Sr2Mg4Sn3Bi [P-4m2, No. 115], neutral Va(Mg) (site 2 of 3), 30-atom cell by PBEsol (remark: doubtful) → DOS within ~0.4 eV of E_F 0.286 states/eV per atom
KTlSe2 [I4/mcm, No. 140] by HSE03 → calculated energy band gap 1.78 eV
Nb2Fe(100) slab [I4/mmm, No. 139], 7.8 Å film by N12 → calculated energy band gap 0.00 eV
WPO5 [C2/c, No. 15], S(O) (site 1 of 3), 1 in 20 by r2SCAN-L → DOS within ~0.4 eV of E_F 0.335 states/eV per atom
Ni3InAl2 [P4/mmm, No. 123] by PBEsol → incompressibility 158 GPa
calcium-intercalated graphite (CaC6) by PBEsol+D3(BJ) → DOS within ~0.2 eV of E_F 0.207 states/eV per atom
Ba4SbTe2Br(100) slab [I4/mmm, No. 139], 10.3 Å film by LDA → EA 2.80 eV
cadmium monoxide [I4/mcm, No. 140] by HSE06 → volume 17.2 Å3/atom; vs expt.: CdO (Fm-3m): volume = 12.94 Å³/atom (diffraction)
Hg2AlGa3Se4 [Cm, No. 8] by r2SCAN → formation energy from the elements -0.56 eV per atom
Sr2Mg5Si3 [P4mm, No. 99], neutral H(i), 30-atom cell by r2SCAN → DOS within ~0.4 eV of E_F 0.229 states/eV per atom
Si4C3Ge [Pmm2, No. 25] by PBEsol → DOS within ~0.4 eV of E_F 0.114 states/eV per atom
TiMo5Al2 [P-4m2, No. 115] by vdW-DF2 → DOS within ~0.4 eV of E_F 0.678 states/eV per atom
In5GaP6 [C2, No. 5] by PBEsol → volume 24.4 Å3/atom
KRhF6, thin (11-20)-oriented layer, about 8 Å thick, with Cl for the outermost F by HSE06 (remark: doubtful: a missing or small moment may come from starting with too little spin, or none) → calculated direct band gap 0.873 eV
MnSnS4 [P2/m] by rVV10 → DOS within ~0.2 eV of E_F 0.174 states/eV per atom, spin polarization near E_F -17.52 %, Voigt–Reuss–Hill shear modulus 22.30 GPa, Hill Young's modulus E_H 56.88 GPa, highest spin magnetic moment among all atomic sites 2.837 μ_B, Poisson's ratio (Voigt–Reuss–Hill average) 0.275
YAuSi(10-10) slab [P-62m, No. 189], 12.0 Å film by PET-OMat-S (machine-learned potential) → surface energy γ 1.33 J m⁻²
La2YIn3Te6(010) slab [C2/m, No. 12], 20.0 Å film by r2SCAN → calculated energy band gap 0.60 eV
Ti2Pt9Ge [P4/mmm], Cu substituting for Pt (site 1 of 4), 1 in 18 by HSE06 → DOS within ~0.4 eV of E_F 0.289 states/eV per atom
ZrCo3B2 [P6/mmm, No. 191] by vdW-DF-cx → DOS within ~0.4 eV of E_F 0.547 states/eV per atom
Y2Ni3ZnGa4 [P-4m2], neutral Zn-on-Ni antisite (4-fold site), 30-atom cell, from the pure elements by LDA (remark: doubtful: it includes the strain energy of another functional's geometry) → formation enthalpy -0.23 eV
TiTaCo2Al4 [Pmm2, No. 25], Nb(Ta), 1 in 4 by PBEsol → DOS within ~0.4 eV of E_F 0.539 states/eV per atom
Pt2Zn3Sn2 [P63/mmc, No. 194], neutral Pt(Zn) (9-fold site), 42-atom cell, from the pure elements by HSE06 (remark: doubtful: it includes the strain energy of another functional's geometry) → formation enthalpy 0.35 eV
SrYF5 [C2/c, No. 15], Ti(Y), 1 in 4 by HSE06 (remark: doubtful: two programs disagree under PBEsol) → energy of substitution 3.16 eV
In2Al3P3Sb2(11-20) slab [R3m, No. 160], 6.2 Å film by HISS → calculated direct band gap 0.935 eV
TaW3N4 [P-6m2, No. 187] by PBEsol → volume 10.2 Å3/atom
Li10CuAgO8 [C2/m, No. 12] by LDA → average electron effective mass 1.20 m_e
CuLi4 [I4/m, No. 87] by r2SCAN → volume 15.9 Å3/atom
Sc3ZrO6 [P21/m, No. 11], neutral Va(O) (site 4 of 6), 40-atom cell, from the pure elements by TM (remark: doubtful: it includes the strain energy of another functional's geometry) → formation enthalpy 6.12 eV
YAu3(001) slab [Pmmn, No. 59], 15.3 Å film by MVS → calculated energy band gap 0.00 eV
CoNiCu2 [P3m1, No. 156] by PBEsol → calculated energy band gap 0.00 eV
NaLaCoWO6 [P21/m, No. 11], neutral Va(Co), 40-atom cell by r2SCAN → net spin magnetic moment per cell 11 μ_B, highest spin magnetic moment among all atomic sites 3.005 μ_B
RbTlS [P3m1], (11-20) surface, 8.6 Å film by PBEsol → EA 1.81 eV